DFT results

Formula  Symmetry  System  Theory  Remark  Result  measured
wurtzite-stannite Cu₂S₄SnZn  -  pressurized to 8 GPa  HSE06  -  average volume per atom 18 Å^3/atom  Cu2S4SnZn (I-4) at ambient pressure: volume = 20.02 Å³/atom (293 K, diffraction)
C₆Ta₃Ti₂W  P3̄m1, trigonal  -  MACE-MPA-0 (machine-learned potential)  without LO-TO splitting  highest optical phonon frequency at Γ 696 1/cm  -
As₃Ga₄In₃Sb₄  R3m, rhombohedral  +1.2% equibiaxial strain in (0001)  r2SCAN  -  a-axis length 4.384 Å; lattice constant c 74.08 Å; crystal density 5.394 g/cm³; ⟨d_NN⟩ 2.612 Å; shortest In–X distance (X in the first shell) 2.635 Å; largest In–ligand distance in the first coordination shell 2.829 Å  -
alpha-MnMoO4-type CrO₄V  -  pressurized to 3 GPa  PBEsol  -  average volume per atom 11 Å^3/atom  CrO4V (C2/m) at ambient pressure: volume = 11.66 Å³/atom (293 K, diffraction)